At the PET-OMAD-S (machine-learned potential) level, tetragonal Ga3NSb2 in I-4m2 (same cell size and shape as In3NSb2) shows a lowest zone-center optical phonon frequency (negative if imaginary) of -138.3 cm^-1. According to r2SCAN, cadmoselite (cadmium selenide) (at 8 GPa) has a V/N of 25.7 Å3/atom. When CdSe (P63mc) at ambient pressure is measured, the volume is 28.05 Å³/atom (diffraction). At the M05-2X level, In4NAs2Sb in I-4 shows a calculated direct band gap of 1.914 eV. At the WC level, tetragonal GaAlAs2O8 in I-4m2 shows a calculated band gap Eg of 2.30 eV. At the r2SCAN level, tetragonal CsC2 in I4/mmm shows a ρ0λ within the basal plane of 625.8 10⁻¹⁶ Ω m² and a bulk resistivity × MFP, c direction of 7.793 10⁻¹⁶ Ω m². At the PBEsol level, cubic Ag2Sb in Fm-3m shows a formation energy from the elements of 0.12 eV per atom. At the vdW-DF-C09 level, H6O2ICl in R3m (remark: doubtful: it relaxed to a cell whose proportions differ from the given one's by over 8%) shows a bulk modulus K of 17 GPa. At the r²SCAN+D3(BJ) level, rhombohedral Li2TeBr6 in R-3 (remark: doubtful) shows an effective mass of electrons of 1.35 mₑ. At the r²SCANh+SOC level, rhombohedral Ba4N2HBr in R-3m (ε_biax = +1.5% in the (0001) plane, all other strains zero) shows a calculated direct band gap of 2.015 eV. At the HSE06 level, tetragonal ZnNiFe2C in P4/mmm shows a density of states within about 0.4 eV of the Fermi energy of 0.232 states/eV per atom, a DOS spin polarization near EF of -23.45 % and a largest local magnetic moment (spin contribution) of 2.857 Bohr magnetons. According to HSE06+D3(BJ), triclinic copper selenite (CuSeO3) in P-1 (remark: not the ground state) has a largest local magnetic moment (spin contribution) of 0.727 Bohr magnetons. When CuSeO3 (monoclinic, P21/c) is measured, the ordered moment is 0.46 μB (for Cu, 1.5 K, neutron diffraction). According to WC, NiGaGe in P4/nmm has a density of states within about 0.4 eV of the Fermi energy of 0.382 states/eV per atom. At the PET-OMat-S (machine-learned potential) level, orthorhombic AlPtTa in Imma (remark: without LO-TO splitting) shows a highest-frequency Γ mode without LO–TO splitting of 499 cm^-1. At the OFR2 level, Na2SeS in P63mc shows a calculated band gap Eg of 0.92 eV. According to LDA, tetragonal Sr2SeH2 in I4/mmm (under +6.75% shear between [110] and [001]) has a lowest zone-center optical phonon frequency (negative if imaginary) of 87.56 cm^-1, a ⟨ε∞⟩ of 5.354 and an isotropically averaged refractive index n(λ → ∞) of 2.314. At the LDA level, orthorhombic Mn2PdNiLa2Ge4 in C222 (remark: doubtful: it includes the strain energy of another functional's geometry) shows a formation energy from the elements of -0.58 eV per atom. At the r2SCAN level, Sr6Ir3ZnCd2 in Cm shows a density of states within about 0.4 eV of the Fermi energy of 0.581 states/eV per atom, a Hill shear modulus of 8.03 GPa, a polycrystalline Young's modulus (Hill) of 21.70 GPa, a highest Gamma-point phonon wavenumber of the calculated cell of 216.0 cm^-1, an enthalpy of mixing ΔH_mix from the R3m end members Sr2IrZn and Sr2IrCd of -2.226 meV per atom and a Voigt-Reuss-Hill Poisson ratio ν_VRH of 0.352. According to PBEsol, orthorhombic InCuPt2 in Pmmm has a density of states within about 0.2 eV of the Fermi energy of 0.259 states/eV per atom, an average vF of 8.906 10⁵ m/s, a Hill shear modulus of 62.70 GPa, a polycrystalline Young's modulus (Hill) of 170.1 GPa, an unscreened plasma energy averaged over polarisation directions of 6.293 eV and a ρ × λ (directional average) of 12.08 10⁻¹⁶ Ω m². According to PBEsol, monoclinic Cd2Be2SeS3 in Pm has a lowest zone-center optical phonon frequency (negative if imaginary) of 49.16 cm^-1, a ⟨ε∞⟩ of 6.183 and an isotropically averaged refractive index n(λ → ∞) of 2.486. At the PBEsol level, monoclinic Zn2SrBa3S6 in Cm shows a lowest zone-center optical phonon frequency (negative if imaginary) of -47.00 cm^-1, a ⟨ε∞⟩ of 5.966 and an isotropically averaged refractive index n(λ → ∞) of 2.442. According to PBEsol+DMFT, orthorhombic Ni2Pt2SrBa in Imm2 has a maximum dynamically screened moment of a d shell in the paramagnetic state of 0.149 Bohr magnetons, a maximum instantaneous local moment of a d shell of 0.958 Bohr magnetons and a m*/m_band of 1.444. According to r2SCAN, rhombohedral AlInZn3S6 in R3 has a formation energy from the elements of -1.00 eV per atom. At the AM05 level, tetragonal ZnLiSbO4 in I-4 shows a formation energy from the elements of -1.34 eV per atom. According to PBEsol, antifluorite potassium selenide has a Hill shear modulus of 8.75 GPa, a polycrystalline Young's modulus (Hill) of 22.49 GPa, a C11 of 30.74 GPa, a C12 of 10.81 GPa, a C44 of 8.02 GPa and a highest Gamma-point phonon wavenumber of the calculated cell of 152.9 cm^-1.